Calculated properties

Zr3SnO8 (No. 71)
functional: HSE
mean distance from Zr to its 6 nearest neighbours: 2.099 Å

RbK2I3 (P-3m1), (10-10) surface, 13.1 Å film
functional: r²SCAN
surface energy: 0.3 J/m²

In5GaAs4Sb2 (P3m1), Ge substituting for As (site 1 of 4), 1 in 12
functional: PET-OMat-S (machine-learned potential)
substitution energy: 0.9 eV

half-Heusler HfRhAs (No. 216)
functional: r²SCAN
lattice constant a: 6.045 Å
density: 10.72 g/cm³
mean distance to the nearest neighbour: 2.617 Å
shortest distance between two atoms: 2.617 Å

ScHfIrPd (110) surface (No. 216), slab thickness = 11.5 Å
functional: GGA-PBEsol
surface energy: 1.6 J/m²

Mo4Ni3 (Cmmm), Fe substituting for Mo (15-fold site), 1 in 16
functional: HSE
remark: doubtful
substitution energy: -2.0 eV

Ti4NbMo3C4 (No. 160), neutral antisite Mo on the Ti sublattice (site 1 of 2), simulation box of 24 atoms
functional: HSE
density of states within about 0.4 eV of the Fermi level: 0.562 states/eV per atom

ThCr2Si2-type TbFe2Ge2 (I4/mmm)
functional: GGA-PBEsol
net moment: 1.4 μB per atom
experiment: saturation moment per atom 1.7 μB (in a saturating field, along c, 2 K, SQUID magnetisation at 70 kOe)

Lu4NiGa12 (No. 229), Hf-for-Lu substitution, sublattice concentration 1/8
functional: HSE
remark: doubtful
substitution energy: 0.9 eV

Ru3CuAl2 (P-3m1), (10-10) surface, 10.9 Å film
functional: HSE12s
work function: 4.8 eV

SrMgGe (Pnma)
functional: HISS
calculated smallest direct gap: 0.535 eV

La3ScZn4 (No. 123), neutral Zn vacancy (5-fold site), simulation box of 32 atoms
functional: HISS
density of states within about 0.4 eV of the Fermi level: 0.748 states/eV per atom

Cr2Al (10-10) surface (No. 164), slab thickness = 14.1 Å
functional: GGA-PBEsol
surface energy: 3.4 J/m²

Sr2Cd11C13N26 (No. 2), dopants close together
functional: CHGNet 0.3.0+D3(BJ) (machine-learned potential)
interaction energy of the pair (negative for attraction): -0.043 eV

V3Al (No. 223), In-for-Al substitution, with 12.5% indium
functional: N12
density of states within about 0.4 eV of the Fermi level: 1.456 states/eV per atom

W3VS6Se2 (No. 44)
functional: HSE06+D3(BJ)
density of states within about 0.4 eV of the Fermi level: 0.215 states/eV per atom

ZrTi2Pt9 (No. 123), Hf-for-Ti substitution, sublattice concentration 1/4
functional: r²SCAN
lattice constant a: 3.973 Å
lattice constant c: 11.89 Å
mean distance from the doped site to its 12 nearest neighbours: 2.814 Å
change in volume per atom: 1.113 %

K2HgTe2 (010) surface (No. 12), slab thickness = 10.6 Å
functional: MS-PBEl
ionization potential: 4.7 eV

Sr2CoTcO6 (No. 87)
functional: r²SCAN
remark: not the ground state
calculated band gap: 0.0 eV

Zn2SnS4 (No. 111)
functional: r²SCAN
hole mass (harmonic mean over directions): 0.512 m_e
median energy of the optical transitions: 6.278 eV

Ba2LiAg3InGe3 (No. 115)
functional: GGA-PBEsol
reflectance at 589 nm: 53.92 %
refractive index at 589 nm: 1.493
extinction coefficient at 589 nm: 2.597
refractive index at 193 nm: 0.995
extinction coefficient at 193 nm: 1.711

Ta3Ir5 (No. 65), neutral Ir vacancy (site 1 of 3), simulation box of 32 atoms
functional: vdW-DF-C09
density of states within about 0.4 eV of the Fermi level: 0.690 states/eV per atom

YB (Cmcm), neutral Y vacancy, 36-atom cell
functional: GGA-PBEsol
density of states within about 0.4 eV of the Fermi level: 0.648 states/eV per atom

LaRh4Ge2 (No. 136)
functional: GGA-PBEsol
elastic constant C33: 286.6 GPa
elastic constant C44: 78.98 GPa
Poisson's ratio (Hill average): 0.335
longitudinal speed of sound in a polycrystal: 5.208 km/s
transverse speed of sound in a polycrystal: 2.596 km/s
elastic Debye temperature: 341.0 K

Ge5S6 (No. 12)
functional: GGA-PBEsol
density: 4.390 g/cm³
mean distance to the nearest neighbour: 2.524 Å
lattice constant a: 6.334 Å
lattice constant b: 11.01 Å
lattice constant c: 6.381 Å
β of the conventional cell: 109.2 °

ordered Ga0.4Al0.3In0.3P0.4Sb0.6 (No. 8)
functional: r²SCAN
volume: 27 Å³ per atom

Ta3MnRu2 (110) surface (No. 123), slab thickness = 4.3 Å
functional: r2SCAN+rVV10
density of states within about 0.2 eV of the Fermi level: 0.687 states/eV per atom

Si2Te2I (No. 2), two-dimensional structure, 2 monolayers
functional: HSE12
calculated band gap: 2.4 eV

NbPt12Zn3 (No. 123)
functional: r²SCAN
density of states within about 0.4 eV of the Fermi level: 0.634 states/eV per atom

NbSn2 (100) surface (No. 139), slab thickness = 9.1 Å
functional: r2SCAN+SOC
remark: doubtful: it includes the strain energy of another functional's geometry
surface energy: 1.6 J/m²

Y3ScGe8 (No. 21)
functional: HISS
calculated band gap: 0.0 eV

Cu2Al3 (No. 164), Hf-for-Al substitution (11-fold site), sublattice concentration 1/27
functional: r2SCAN+SOC
remark: doubtful: it includes the strain energy of another functional's geometry
substitution energy: 0.6 eV